Simulation summary

formula, space group, case, functional, result, experimental value
B2 nickel monoaluminide, No. 221, "(110) facet, film thickness 4.0 Å", DFT-PBEsol, workfunction 4.84 eV, "work function 4.81 eV (CsCl structure (B2), (110) face, photoemission low-energy cutoff)"
YSc3Pt4Bi4, No. 215, -, DFT-PBEsol, polycrystalline shear wave velocity 2.049 km s⁻¹; Debye temperature (elastic) 240.3 K, -
HfZrSi2, P21/m, "(010) surface, 7.6 Å film", DFT-PBE, average nearest-neighbor distance 2.553 angstrom; slab thickness d between the centres of the outermost atoms 5.834 angstrom; shortest interatomic distance 2.417 angstrom, -
ZrSi2, P21/m, -, DFT-PBEsol, volume 16.3 A^3/atom, ZrSi2 (Cmcm): volume 16.71 Å³/atom (diffraction)
ThBi2, P4/nmm, "(100) surface, 9.0 Å film", DFT-PBEsol, surface energy 0.96 J/m², -
BiSb3S3Te3, No. 8, "sheet, 2-layer slab", SevenNet-0+D3(BJ) (machine-learned potential), cleavage energy 0.43 J/m², -
2H-molybdenum ditelluride, -, -, rVV10, me* 0.54 m_0, -
1T-TiSe2, P-3m1, "Sn substituting for Ti, 1 in 9", rev-vdW-DF2, ΔE_sub 3.16 eV, -